Simulation summary

Compound, Symmetry, Case, Functional, Remark, Result, observed
intermetallic MgGa3, No. 221, -, r²SCAN, -, average volume per atom 17.7 Å³/atom, -
Ti3Co3Ge2Si, P-6, -, SevenNet-l3i5 (machine-learned potential), -, G_VRH 56.59 GPa; Hill-averaged Young's modulus 151.4 GPa; elastic stiffness coefficient c11 211.9 GPa; elastic stiffness coefficient c12 111.0 GPa; elastic stiffness coefficient c13 133.4 GPa; elastic stiffness coefficient c33 231.3 GPa, -
Pt2Pd2GeSi3, Pm, -, SevenNet-0 (machine-learned potential), -, formation energy from the elements -0.58 eV/atom, -
In4Se3S, -, sheet, LDA, -, computed band gap 1.29 eV, -
anhydrite (anhydrous calcium sulfate), No. 63, -2.4% biaxial strain in the (001) plane, r²SCAN, -, computed min. direct gap 7.685 eV, -
hexagonal boron nitride, -, -, GLLB-SC, -, CBM effective mass 0.67 m_0, -
Zn2Mn3O5 (zinc manganese oxide), No. 139, -, MACE-MPA-0 (machine-learned potential), without LO-TO splitting, highest-frequency Γ mode without LO–TO splitting 413 cm-1, -
intermetallic Hf4W3, No. 44, -, LDA, -, density of states N(E) averaged over approximately EF ± 0.2 eV 1.062 states/eV per atom, -
Ga6Se5S, -, sheet, HSE06@PBE, doubtful, IP 6.32 eV, -
InGaAl2SbAs3, Pm, -, LDA, -, average volume per atom 25.0 Å³/atom, -
sodium hydride, No. 225, -, GW (G0W0@LDA), -, computed min. direct gap 6.781 eV, -
ScAlN2 (scandium aluminum nitride), No. 166, -, PBE, -, density 4.149 g cm⁻³; mean nearest-neighbour distance 2.128 Å; unit-cell edge length a 3.057 Å; length of lattice vector c 14.82 Å; avg. NN distance at the Al site (6 neighbors) 2.100 Å, -
NbSiC2, No. 186, -, PBEsol, -, formation energy from the elements 0.13 eV/atom, -
rock-salt strontium monoxide, -, -, GW (G0W0@LDA), -, computed min. direct gap 5.493 eV, "smallest direct gap = 5.79 eV (at X, at an unstated temperature, by optical measurements, on a single crystal)"
zirconium silicon sulfide, No. 129, -, LDA, -, average volume per atom 16.2 Å³/atom, volume = 16.86 Å³/atom (diffraction)
hafnium zirconate, No. 121, -, rev-vdW-DF2, -, average volume per atom 11.1 Å³/atom, -
HfSnSi2O8, I-4m2, -, PBE, without LO-TO splitting, highest-frequency Γ mode without LO–TO splitting 969 cm-1, -
SbTaBr8, No. 10, -, PBE+D3(BJ), -, density 4.982 g cm⁻³; mean nearest-neighbour distance 2.563 Å; unit-cell edge length a 6.161 Å; cell length b 7.597 Å; length of lattice vector c 6.719 Å; interaxial angle β in the conventional cell 93.36 deg, -
Zr2CN, No. 123, -1.5% biaxial strain in the (100) plane, PBE, without LO-TO splitting, highest-frequency Γ mode without LO–TO splitting 531 cm-1, -
MgZnSi2O6, No. 146, -, PBE, -, formation energy from the elements -2.37 eV/atom, -
trimagnesium diarsenide, No. 224, -, r²SCAN, -, average volume per atom 23.3 Å³/atom, volume = 22.70 Å³/atom (diffraction)
intermetallic Y2CoAl8, No. 123, -, LDA, doubtful: it includes the strain energy of another functional's geometry, formation energy from the elements -0.49 eV/atom, -
cubic barium zirconium oxide, -, -, LDA, without LO-TO splitting, highest-frequency Γ mode without LO–TO splitting 524 cm-1, "highest zone-centre phonon = 516 cm⁻¹ (cubic perovskite, single crystal, infrared reflectivity with Kramers-Kronig analysis)"
W6Mo, Fmmm, -, r2SCAN+rVV10, -, average volume per atom 15.7 Å³/atom, -
NbP, I41md, -1.5% biaxial strain in the (100) plane, PBE, -, average volume per atom 15.7 Å³/atom, -
Ta2O5, Pmm2, -, SevenNet-l3i5 (machine-learned potential), doubtful, average volume per atom 12.8 Å³/atom, Ta2O5 (Pmmm): volume = 12.73 Å³/atom (diffraction)
silicon(IV) oxide, No. 180, "-3.6% uniaxial strain along [1-100], other dimensions held", PBEsol, -, mean nearest-neighbour distance 1.604 Å; d_min(O–first shell) 1.603 Å; distance from oxygen to the furthest atom in its first coordination sphere 1.608 Å, -
TaW2MoS8, P3m1, -1.5% uniaxial strain along [1-100], r2SCAN+D3(BJ), -, ⟨ε⊥⟩ 0.292 %, -
wurtzite SiGe, No. 186, -, r²SCAN, doubtful: it includes the strain energy of another functional's geometry, energy difference ΔE with respect to the Pm phase 16.29 meV/atom, -
ScB3N4, No. 44, on the lattice of AlB3N4, rVV10, -, density of states N(E) averaged over approximately EF ± 0.2 eV 0.172 states/eV per atom, -
MoWO6, P4mm, +0.75% biaxial strain in the (001) plane, r²SCAN, -, unit-cell edge length a 5.336 Å; length of lattice vector c 3.982 Å; density 5.503 g cm⁻³; mean nearest-neighbour distance 1.818 Å; d_min(O–first shell) 1.709 Å; distance from oxygen to the furthest atom in its first coordination sphere 1.910 Å, -
SiGe2N4, No. 11, +2% biaxial strain in the (010) plane, PBEsol, doubtful, hole effective mass (harmonic mean over directions) 4.180 m_0, -